How well do first-principles methods describe hcp Er?

### Density
| source | value | notes |
|---|---|---|
| PBEsol | 9.061 g/cm³ | calculated |
| r2SCAN | 8.92 g/cm³ | calculated |
| experiment | 9.07 g/cm³ | hexagonal, single crystal, 298 K |

### Poisson's ratio
| source | value | notes |
|---|---|---|
| MS2 | 0.22 | calculated |
| revPBE | 0.222 | calculated |
| optB88-vdW | 0.24 | calculated |
| r2SCAN | 0.21 | calculated |
| PBE+D3 | 0.223 | calculated |
| optB86b-vdW | 0.233 | calculated |
| PBEsol | 0.227 | calculated |
| LDA | 0.245 | calculated |
| revPBE+D3 | 0.216 | calculated |
| r2SCAN+rVV10 | 0.211 | calculated |
| LAK | 0.215 | calculated |
| rev-vdW-DF2 | 0.233 | calculated |
| PBE | 0.226 | calculated |
| OFR2 | 0.223 | calculated |
| experiment | 0.24 | 298 K |
| experiment | 0.237 | polycrystal, 295 K |
| experiment | 0.238 | derived from other measured elastic data |
| experiment | 0.25 | hcp, 298 K |

### Lattice constant a
| source | value | notes |
|---|---|---|
| rVV10 | 3.575 Å | calculated |
| r2SCAN0 | 3.568 Å | calculated |
| HSE06+D3 | 3.504 Å | calculated |
| r2SCANh | 3.557 Å | calculated |
| optB86b-vdW | 3.534 Å | calculated |
| MS2 | 3.526 Å | calculated |
| PBE | 3.583 Å | calculated |
| vdW-DF-cx | 3.519 Å | calculated |
| BEEF-vdW | 3.574 Å | calculated |
| LDA | 3.444 Å | calculated |
| PBE+D3 | 3.534 Å | calculated |
| PBEsol | 3.517 Å | calculated |
| r2SCAN | 3.553 Å | calculated |
| r2SCAN+D3 | 3.531 Å | calculated |
| experiment | 3.559 Å | α, hcp |
| experiment | 3.56 Å | hcp, 298 K |
| experiment | 3.559 Å | - |

### C11
| source | value | notes |
|---|---|---|
| MS2 | 88.2 GPa | calculated |
| LAK | 91.7 GPa | calculated |
| vdW-DF3-opt2 | 84 GPa | calculated |
| r2SCAN+D3 | 92.4 GPa | calculated |
| rev-vdW-DF2 | 84.6 GPa | calculated |
| PBE | 84.6 GPa | calculated |
| r2SCAN | 90.2 GPa | calculated |
| RPBE | 80 GPa | calculated |
| PBEsol | 85.5 GPa | calculated |
| AM05 | 86.1 GPa | calculated |
| optB86b-vdW | 85.4 GPa | calculated |
| PBE+D3 | 87.3 GPa | calculated |
| LDA | 82.1 GPa | calculated |
| r2SCAN+rVV10 | 92.4 GPa | calculated |
| experiment | 86.34 GPa | hexagonal, single crystal, 298 K |
| experiment | 83.67 GPa | hcp, 300 K |

### Band gap
| source | value | notes |
|---|---|---|
| LDA | 0.00 eV | calculated |
| LDA+U | 0.00 eV | calculated |
| HSE06 | 0.00 eV | calculated |
| PBEsol+SOC | 0.00 eV | calculated |
| HISS | 0.00 eV | calculated |
| BEEF-vdW | 0.00 eV | calculated |
| PBEsol | 0.00 eV | calculated |
| r2SCAN | 0.00 eV | calculated |
| experiment | 0 eV | a metal, no gap |

### C12
| source | value | notes |
|---|---|---|
| PBEsol | 24.4 GPa | calculated |
| optB88-vdW | 25.5 GPa | calculated |
| r2SCAN+rVV10 | 31.7 GPa | calculated |
| BEEF-vdW | 27.9 GPa | calculated |
| optB86b-vdW | 25.5 GPa | calculated |
| r2SCAN | 30.6 GPa | calculated |
| vdW-DF-cx | 24.7 GPa | calculated |
| vdW-DF3-opt2 | 24.7 GPa | calculated |
| LDA | 22.6 GPa | calculated |
| RPBE | 25 GPa | calculated |
| LAK | 33.5 GPa | calculated |
| MS2 | 24.5 GPa | calculated |
| r2SCAN+D3 | 31.6 GPa | calculated |
| PBE | 25.9 GPa | calculated |
| experiment | 30.5 GPa | hcp, single crystal, 298 K, adiabatic |